Computed values

[DD-r2SCANH with spin-orbit coupling] LiBiC2O6 in P2_1/m, No. 11: smallest vertical gap relative to the band gap Eg, both from DD-r2SCANH = 0.00 eV
[DFT (r2SCAN)] Pt4Zn3Ge5 in P-4m2: atomic volume = 17.6 Å³/atom
[r2SCAN+rVV10] Rb2GeAs2 in Ibam, No. 72: principal EFG component Vzz at As = -22.42 10²¹ V/m², arsenic quadrupole asymmetry parameter = 0.74, ⁷⁵As nuclear quadrupole resonance (NQR) frequency = 91.73 MHz, ⁷⁵As quadrupole coupling constant = 168.6 MHz
[hybrid DFT (HSE06)] ThTe2 in Fm-3m: computed band gap = 1.23 eV
[r2SCAN's bands with HSE06's correction to the gap (with spin-orbit coupling)] calcium hafnium bromide (CaHfBr6) in P-31m, No. 162: computed band gap in the presence of spin-orbit coupling = 3.71 eV
[hybrid DFT (HSE06)] CsSbO3H2 in P2_1/m, No. 11: atomic volume = 18.2 Å³/atom
[DFT (r2SCAN)] Au-Cd compound Au5Cd in R32, No. 155: formation energy per atom = -0.10 eV/atom
[rev-vdW-DF2] lanthanum cadmium hydride (La2CdH2) in I4/mmm, No. 139: computed band gap = 0.00 eV
[r2SCAN+rVV10] Na2MgP in P4/nmm: formation energy per atom = -0.52 eV/atom
[hybrid DFT (HSE06)] indium bromide (InBr) in Fm-3m, No. 225: computed Eg^dir = 1.59 eV [experiment: InBr (Cmcm): smallest direct gap 2.33 eV (2 K, polarised reflection)]
[hybrid DFT (HSE06)] cesium scandium hafnium sulfide (Cs3Sc3Hf2S10) in Cm, No. 8: computed Eg^dir = 3.07 eV, computed band gap in the presence of spin-orbit coupling = 2.57 eV
[DFT (r2SCAN)] barium beryllium nitride (BaBe2N2) in I4/mcm, No. 140: total magnetic moment per atom = 0.00 μ_B/atom
[linear response in PBEsol] tetragonal GeP: λe-ph = 0.33
[hybrid DFT (HSE06)] KSbTe2 in P6_3/mmc, No. 194: computed Eg^dir = 1.49 eV
[hybrid DFT (HSE06)] copper mercury aluminum telluride (CuHg2AlTe4) in I-42m, No. 121: computed Eg^dir = 0.96 eV, density = 6.66 g/cm^3
[r2SCAN+rVV10] KLi2AlF6 in Imm2: lowest zone-centre optical mode frequency = 55 1/cm, maximum zone-center phonon frequency with LO-TO splitting = 754 1/cm